Calculated properties

rVV10 gives WMoSSe₃ (space group Pmn2₁) a volume of 21 Å³ per atom.
r²SCAN gives ordered Ba₀.₂₅Ca₀.₇₅O (space group Pm-3m) a volume of 16 Å³ per atom.
rVV10 gives ZrWNb₂N₄ (zirconium tungsten niobium nitride) (space group P3m1) a volume of 11 Å³ per atom.
GGA-PBEsol gives VMoGe4 (space group C2/m) a volume of 15 Å³ per atom.
GGA-PBEsol predicts that Zr2Ru3PdSi3 (space group Amm2) has a volume of 15 Å³ per atom.
HISS gives MgCdPt₂In₂ intermetallic (space group P-4m2) a volume of 21 Å³ per atom.
GGA-PBEsol predicts that FeNiSi₈ (iron nickel silicide) (space group Cmmm) has a volume of 14 Å³ per atom.
r²SCAN predicts that Rb₂AuCuSe₂ (rubidium gold copper selenide) (space group C2/m) (-2% uniaxial strain along [001]) has a volume of 34 Å³ per atom.
PET-OMAD-S (machine-learned potential) predicts that copper sesquioxide (space group Fdd2) has a volume of 10 Å³ per atom.
GGA-PBEsol predicts that RbYSeTe (space group R3m) has a volume of 33 Å³ per atom.
PBE0-1/3+SOC gives Pt₂Ge₂TeS (space group P2₁) (at 10 GPa) a volume of 17 Å³ per atom.
r²SCAN predicts that anosovite-type tritantalum pentanitride has a volume of 13 Å³ per atom. Experiment gives it a volume of 12.82 Å³/atom (diffraction).